Computed values

HSE gives the (110) surface of CsLiSeO4 [F-43m] (8.6 Å film) a calculated smallest direct gap of 5.602 eV.
HSE06+D3 gives Al2B4N5P [R3] a calculated smallest direct gap of 2.819 eV.
HSE gives ordered Ga0.2Al0.8As0.4Sb0.6 [Cm] a calculated smallest direct gap of 1.363 eV.
r2SCAN+SOC predicts that the (010) surface of CdHg4ZnS6 [Cm] (6.1 Å film) has a calculated smallest direct gap of 1.527 eV.
HSE gives VMnAl2 [F-43m] a calculated smallest direct gap of 0.683 eV and a hole mass (harmonic mean over directions) of 0.449 m_e.
HSEsol predicts that alpha-NaSbS2 (001) (14.2-Å-thick slab) has a calculated smallest direct gap of 1.314 eV. In the lab, NaSbS2 (alloy, Fm-3m) shows a smallest direct gap of 2.0 eV (film, optical absorption).
r2SCAN+D3(BJ) predicts that a sheet of PtS2Cl2 [C2/m] (4 layers) has a calculated smallest direct gap of 0.928 eV.
HISS predicts that ordered In0.75Ga0.25P0.25As0.75 (11-20) [P3m1] (6.3-Å-thick slab) has a calculated smallest direct gap of 1.833 eV.
BLYP predicts that LaOBr [P4/nmm] has a calculated smallest direct gap of 3.775 eV. Experimentally, LaOBr (P4/nmm) has an optical gap of 5.35 eV (powder, diffuse reflectance edge).
HSE predicts that ordered BeSn0.5Si0.5P2 [I-4] has a calculated smallest direct gap of 1.910 eV.
HSEsol gives the (010) surface of BaCaO2 [Pnma] (7.3 Å film) a calculated smallest direct gap of 2.625 eV.
HSE predicts that the (101) surface of Cs2RuO2Cl4 [I4/mmm] (11.6 Å film) has a calculated smallest direct gap of 3.244 eV.
r²SCAN gives the (100) surface of TlAuI6 [C2/m] (14.7 Å film) a calculated smallest direct gap of 0.997 eV.
HSE gives AgBGeO4 [I-4] a calculated smallest direct gap of 4.205 eV.
HSEsol predicts that a sheet of SbS2 [C2/m] (1 layer) has a calculated smallest direct gap of 2.297 eV.
HSE predicts that CsCdAs (100) [P4/nmm] (9.2-Å-thick slab) has a calculated smallest direct gap of 0.927 eV.
r2SCAN+D3(BJ) gives CdPo (110) [F-43m] (11.8-Å-thick slab) a calculated smallest direct gap of 0.888 eV.
PBEsol+D3(BJ) gives ordered Cd0.4Zn0.6S (100) [C2] (17.6-Å-thick slab) a calculated smallest direct gap of 1.032 eV.
HSE06+D3 gives an ultrathin sheet of ordered Hf0.5Zr0.5SSe [P2_1/m] (2-layer slab) a calculated smallest direct gap of 1.499 eV.
HSE predicts that ordered Hg0.25Zn0.75S0.25Se0.75 (010) [Cm] (6.0-Å-thick slab) has a calculated smallest direct gap of 2.484 eV.
HSE gives RbLi2BiCl6 (11-20) [R-3] (13.1-Å-thick slab) (remark: doubtful: the cells may differ in a second way, such as a distortion that only some of them made, so their differences needn't come from the stated change) a calculated smallest direct gap of 4.417 eV.
HSE gives BiInSe3 (100) [Pnma] (9.8-Å-thick slab) a calculated smallest direct gap of 1.561 eV.
HISS+SOC predicts that a (010) thin film of ordered Mg0.5Hg0.5S (thickness ≈ 9 Å, indices referred to the ordered cell, Pb substituted for the outermost Hg) has a calculated smallest direct gap of 2.675 eV.
BEEF-vdW predicts that AuBiAs (001) [P2_13] (6.6-Å-thick slab) has a calculated smallest direct gap of 0.235 eV.
GGA-PBEsol predicts that Cs3ClBr2 (10-10) [P-3m1] (4.3-Å-thick slab) has a calculated smallest direct gap of 3.475 eV.
HSE predicts that GaBN2 (11-20) [P3m1] (8.6-Å-thick slab) has a calculated smallest direct gap of 3.334 eV.
SG4 gives the (100) surface of Ag2TeS [Cmc21] (8.9 Å film) a calculated smallest direct gap of 0.859 eV.
LDA gives an ultrathin sheet of ReTe2 [P-1] (1L nanosheet) a calculated smallest direct gap of 1.150 eV.
sX-LDA gives Be3ZnCd2Se3Te3 (10-10) [P31m] (12.2-Å-thick slab) a calculated smallest direct gap of 2.391 eV.
LDA predicts that KNO2 (010) [P2_1/c] (4.8-Å-thick slab) has a calculated smallest direct gap of 2.675 eV.
HSE predicts that La3PAs2 [Immm] (remark: doubtful: the gap is so narrow that the bands may be crossed or inverted) has a calculated smallest direct gap of 0.527 eV.
HISS predicts that Ba4Bi2O (100) [I4mm] (10.4-Å-thick slab) (remark: doubtful: the cells may differ in a second way, such as a distortion that only some of them made, so their differences needn't come from the stated change) has a calculated smallest direct gap of 0.630 eV.